Heusler Ni2LiGe [Fm-3m, No. 225], substitutional Zn impurity at the Ni site (ZnNi), 1 in 16; r2SCAN+rVV10; substitution energy: 0.57 eV
lead ruthenium oxide PbRu2O6 [P-31m, No. 162]; MACE-MPA-0 (machine-learned potential); lowest optical phonon at the zone centre (negative if imaginary): 61.61 cm⁻¹
intermetallic Co2NiCu [P3m1, No. 156], (11-20) surface, 3.7 Å film; PBEsol; mean distance to the nearest neighbour: 2.337 Å; distance between the film's outermost nuclei: 2.432 Å; shortest distance between two atoms: 2.247 Å
pentaniobium trisilicide [P6_3/mcm, No. 193], substitutional Cu impurity at the Si site (CuSi), 1 in 12; optPBE-vdW; density of states within about 0.4 eV of the Fermi level: 0.675 states/eV per atom
GeSbTe [Pnna, No. 52]; HISS; mean electron mass: 0.37 m_e
Pt3SeS5 [Cm, No. 8], ultrathin sheet, 1 layer; mTASK; hole mass (harmonic mean over directions): 1.351 m_e
ZnMgGe3O8 [Cm, No. 8], neutral interstitial Mg (Mg_i), 26-atom cell, from the pure elements; PET-OMat-S (machine-learned potential) (remark: doubtful: a label or description may not fit the structure that was computed); defect formation energy: 0.20 eV
Ca5Mg4Al [P4/mmm]; r2SCAN; density of states within about 0.4 eV of the Fermi level: 0.698 states/eV per atom
intermetallic CaPtGa [P-6m2, No. 187]; PBEsol; volume: 20.8 Å³/atom; vs experiment: CaPtGa (Pnma): volume = 20.14 Å³/atom (diffraction)
CuBS2 [I-42d], Pt substituting for Cu, 1 in 8; r2SCAN; lattice constant a: 5.036 Å; lattice constant c: 8.952 Å; mean distance from the doped site to its 4 nearest neighbours: 2.322 Å; change in volume per atom: 1.005 %
KCr3O8 [P-1], neutral Cr vacancy (4-fold site), 36-atom cell; r2SCAN; net spin moment of the cell: 5 μB; largest spin moment on one atom: 2.383 μB
Ge7Si7C2 [Cm, No. 8], neutral interstitial H (H_i), 32-atom cell, from the pure elements; rSCAN (remark: doubtful: it includes the strain energy of another functional's geometry); defect formation energy: 0.19 eV
intermetallic TiTaPtAl3 [Amm2, No. 38], substitutional Au impurity at the Pt site (AuPt), 1 in 6; WC; density of states within about 0.4 eV of the Fermi level: 0.466 states/eV per atom
Cd4ZnTe5 [I-4]; PBEsol (remark: without LO-TO splitting); top optical phonon: 172 cm-1
AlTi2C MAX phase, substitutional Se impurity at the C site (SeC), 1 in 8; r2SCAN; lattice constant a: 3.102 Å; lattice constant c: 13.76 Å; mean distance from the doped site to its 6 nearest neighbours: 2.336 Å; change in volume per atom: 3.428 %
strontium platinum copper silicide SrPt2CuSi2, thin film exposing the (10-10) face, about 11 Å thick (on the ordered crystal's own axes), with Ni for the outermost Pt; HSE12 (remark: doubtful); work function: 4.30 eV
AlB2-type zirconium diboride [P6/mmm, No. 191], substitutional Nb impurity at the Zr site (NbZr), 1 in 8; PBEsol; density of states within about 0.4 eV of the Fermi level: 0.147 states/eV per atom
intermetallic ScRu2CoGa4 [R-3m, No. 166], (11-20) surface, 8.5 Å film; HSE06 (remark: doubtful: it includes the strain energy of another functional's geometry); surface energy: 1.61 J/m2
intermetallic RuIr3 [Pm-3m, No. 221], (111) surface, 8.8 Å film; LDA; work function: 5.43 eV
cesium potassium iridium hydride Cs2KIrH6 [Fm-3m, No. 225]; PBEsol; shear modulus (Hill average): 12.85 GPa; Young's modulus (Hill average): 32.94 GPa; elastic constant C11: 38.01 GPa; elastic constant C12: 18.69 GPa; elastic constant C44: 15.56 GPa
calcium iridium nickel phosphide CaIrNiP2 [I-4m2, No. 119], (100) surface, 5.9 Å film; HSE06; work function: 3.96 eV
intermetallic Ru8CoRhNi6 [Cm, No. 8]; PBEsol; net moment: 0.07 μB/atom
B4NP2As [Cm, No. 8], (010) surface, 4.6 Å film; PBEsol; work function: 5.72 eV
In2CaAs2O7 [R32, No. 155], substitutional Ir impurity at the As site (IrAs), 1 in 6; DD-RSH-CAM+SOC; calculated widest gap near the Fermi level: 4.963 eV; calculated gap between filled and empty levels: 4.963 eV
palladium nickel platinum germanide PdNi5PtGe4 [P3m1, No. 156]; HSE06; density of states within about 0.4 eV of the Fermi level: 0.348 states/eV per atom
intermetallic Pt2NiAgAl6 [P3m1, No. 156], (11-20) surface, 8.4 Å film; HSE06; density of states within about 0.2 eV of the Fermi level: 0.268 states/eV per atom
Hf2ZrNi2Si3 [C2/m], Ag substituting for Ni (site 1 of 2), 1 in 12; vdW-DF2 (remark: doubtful: it includes the strain energy of another functional's geometry); substitution energy: 2.09 eV
lithium iron tin oxide LiFeSn2O6 [C2/c, No. 15]; PET-OMat-S (machine-learned potential) (remark: not the ground state); volume: 12.6 Å³/atom
intermetallic YPd6Ga4 [P-6m2, No. 187], neutral vacancy on the Ga sublattice (VGa) (9-fold site), 33-atom cell; PBEsol; density of states within about 0.4 eV of the Fermi level: 0.402 states/eV per atom
intermetallic CaMg2Zn9 [C2/m, No. 12]; PET-MAD-S 1.6 (machine-learned potential); bulk modulus: 64 GPa
magnesium zinc oxide MgZn2O3 [P-3m1, No. 164], (11-20) surface, 4.5 Å film; HSE06; mean distance to the nearest neighbour: 2.045 Å; distance between the film's outermost nuclei: 2.917 Å; shortest distance between two atoms: 2.010 Å
tetragonal yttrium disilicide; LDA; density of states within about 0.4 eV of the Fermi level: 0.442 states/eV per atom